Ag3PdNi (space group P2/m), at 4 GPa
functional: r²SCAN
remark: doubtful
spin polarization ratio near the Fermi energy: -44.85 %
maximum local spin moment: 0.744 μB

A15-type V3Ge, under +1.2% shear between [001] and [110]
functional: HSEsol
computed band gap: 0.0 eV
measured: unstrained V3Ge (Pm-3n): band gap = 0 eV (a metal, no gap)

Co5Si (space group Amm2)
functional: HSE
magnetic moment per atom: 1.5 μ_B/atom

Mo1 Nb2 S4 Se4 W1 (space group Pmm2)
functional: r²SCAN
remark: doubtful: it includes the strain energy of another functional's geometry
formation energy from the elements: -1.0 eV atom⁻¹

NaAlPoTe (space group Ima2)
functional: PET-MAD-S 1.6 (machine-learned potential)
compression modulus: 23 GPa

Hg1 S2 Se2 Zn3 (space group Pm), +3% uniaxial strain parallel to [100]
functional: r²SCAN
strain energy: 6.409 meV atom⁻¹
axial stress under uniaxial loading (tensile positive): 3.032 GPa

Al2 As1 In3 Sb4 (space group R3m), -0.5% equibiaxial strain in (0001)
functional: r²SCAN
strain energy: 0.532 meV atom⁻¹
mean in-plane stress σ∥ (positive = tensile): -0.547 GPa

Ta3Nb5Au2 (space group Amm2)
functional: HSE
volume per atom: 18 Å³ per atom

Ti6Zn2C (space group P-62m)
functional: MACE-MPA-0 (machine-learned potential)
compression modulus: 125 GPa

Al1 Ga3 P2 Sb2 (space group R3m)
functional: CAM-B3LYP+SOC
volume per atom: 25 Å³ per atom

Bi1 Mn1 Ru2 (space group Fm-3m)
functional: DFT-LDA
volume per atom: 15 Å³ per atom

MgCrCl6 (space group R-3)
functional: HSE
spin polarization ratio near the Fermi energy: 99.96 %